Computed values

| formula | symmetry | system | method | remark | result | measured |
|---|---|---|---|---|---|---|
| In3Al2As5 | Cm | P substituting for As (site 2 of 5), 1 in 15 | GGA-PBEsol | - | substitution energy -0.1 eV | - |
| rhombohedral Pb2GaHg2Pt | R-3m, no. 166 | - | GGA-PBE | - | formation energy 0.0 eV per atom | - |
| YInAl2N4 | R3m | (11-20) surface, 4.7 Å film | GGA-PBEsol | - | theoretical smallest direct gap 1.018 eV | - |
| monoclinic Mn2PAsS6 | Cm, no. 8 | 2D sheet, 1 monolayer | rev-vdW-DF2 | - | mean distance to the nearest neighbour 2.200 Å; height between the outermost atoms 3.128 Å; lattice constant a 5.945 Å | - |
| tetragonal CdCl2 | P-4m2, no. 115 | 2D sheet, 1 monolayer | r²SCAN+D3(BJ) | - | mean distance to the nearest neighbour 2.482 Å; height between the outermost atoms 2.983 Å; lattice constant a 3.968 Å | - |
| PbO | P4/nmm | sheet, 2 layers | rVV10 | - | electron affinity 2.6 eV | - |
| Al2NP | R-3m | - | GGA-PBE | - | volume 12 Å³ per atom | - |
| rock-salt NaCl | Fm-3m | (110) surface, 7.9 Å film | GGA-PBEsol | - | electron affinity 1.9 eV | NaCl (rock salt, Fm-3m): electron affinity = 0.5 eV (single crystal, from lowering of Na work function at Na colloids in NaCl, photoconductivity versus photoemission threshold) |
| Ba4Al2TaNbO12 | I4/mmm | - | GGA-PBE | doubtful | electron effective mass 0.44 electron masses | - |
| (10-10) trigonal MoVN2 surface | P-3m1, no. 164 | 7.2 Å slab | r²SCAN | - | work function 4.4 eV | - |
| LiI | - | slab model of the (110) surface, roughly 10 angstroms thick | HSE03 | - | theoretical smallest direct gap 4.306 eV | - |
| α-Ga4GeO8 | C2/m | neutral O vacancy (next to 1 Ga and 2 Ge), 26-atom cell | PBE0@PBE | - | theoretical widest gap near the Fermi level 4.244 eV; theoretical gap between filled and empty levels 4.244 eV | - |
| hexagonal BiMn | P6_3/mmc, no. 194 | - | GGA-PBEsol | - | density of states within about 0.2 eV of the Fermi level 0.493 states/eV per atom; mean Fermi velocity 5.664 10⁵ m/s; spin polarisation near the Fermi level 6.13 %; largest spin moment on one atom 3.287 μB | ordered moment = 3.8 μB (powder, for Mn, 293 K, form factor extrapolated to H = 0, neutron diffraction) |
| monoclinic PtHfS4 | C2/m, no. 12 | 2D sheet, 1 monolayer | r²SCAN+D3(BJ) | - | ionization energy 6.4 eV | - |
| (110) cubic CdO surface | F-43m, no. 216 | 10.8 Å slab | HSE | - | ionization energy 6.6 eV | - |
| orthorhombic TaTiSi4 | F222, no. 22 | - | revPBE | - | density of states within about 0.4 eV of the Fermi level 0.274 states/eV per atom | - |
| tetragonal PbS2 | I4/mcm, no. 140 | - | GGA-PBEsol | - | volume 23 Å³ per atom | - |
| hexagonal Ir3LaGe2 | P6/mmm, no. 191 | - | r²SCAN+SOC | - | density of states within about 0.4 eV of the Fermi level 0.324 states/eV per atom | - |
| tetragonal Co2NiS4 | I4_1/amd, no. 141 | neutral Co_i defect, supercell size: 28 atoms | revTPSS | - | density of states within about 0.4 eV of the Fermi level 0.443 states/eV per atom | - |
| (010) orthorhombic IrRhO4 surface | Cmmm, no. 65 | 9.7 Å slab | GGA-PBE | - | density of states within about 0.2 eV of the Fermi level 0.724 states/eV per atom | - |
| trigonal In2SeS | P3m1, no. 156 | - | PBE+D3(BJ) | - | volume 28 Å³ per atom | - |
| 4H-SiC | - | - | GGA-PBE | - | volume 10 Å³ per atom | SiC (R3m): volume = 10.33 Å³/atom (diffraction) |
| HfO2 | Pca21 | (100) surface, 5.2 Å film | SevenNet-l3i5 (machine-learned potential) | doubtful: the cells may differ in a second way, such as a distortion that only some of them made, so their differences needn't come from the stated change | surface energy 1.0 J/m² | - |
| monoclinic SnMg2Br6 | C2/m, no. 12 | 2D sheet, 2-layer-thick film | PBE+D3 | - | electron affinity 3.5 eV | - |
| (11-20) rhombohedral Zn4HgSe3Te2 surface | R3m, no. 160 | 8.3 Å slab | GGA-PBEsol | - | mean distance to the nearest neighbour 2.478 Å; distance between the film's outermost nuclei 7.662 Å; shortest distance between two atoms 2.384 Å | - |
| (11-20) rhombohedral Mg2AsI surface | R3m, no. 160 | 4.5 Å slab | HSE06@PBE | - | theoretical band gap 2.6 eV | - |
| R-Nb2O5 | C2/m | (100) surface, 6.5 Å film | GGA-PBE | - | mean distance to the nearest neighbour 1.854 Å; distance between the film's outermost nuclei 4.611 Å; shortest distance between two atoms 1.784 Å | - |
| MgZnF4 | Cmmm | (100) surface, 6.5 Å film | optB88-vdW | - | electron affinity 5.0 eV | - |
| (110) CsCl-type RbI surface | - | 12.3 Å slab | GGA-PBEsol | - | ionization energy 5.0 eV | RbI (Fm-3m): ionisation energy = 7.12 eV (photoelectric threshold) |
| hexagonal TaBaS3 | P6_3/mmc, no. 194 | neutral V_Ta defect, 30 atoms per supercell, pure elements as reference | PET-MAD-S 1.6 (machine-learned potential) | - | formation energy 1.8 eV | - |
| orthorhombic In4PAs2Sb | Pmm2, no. 25 | neutral P_Sb defect, supercell size: 32 atoms | PBE+D3(BJ) | - | theoretical gap between filled and empty levels 0.000 eV | - |
| trigonal AlInCO | P3m1, no. 156 | - | PBE+D3(BJ) | - | density of states within about 0.2 eV of the Fermi level 0.135 states/eV per atom | - |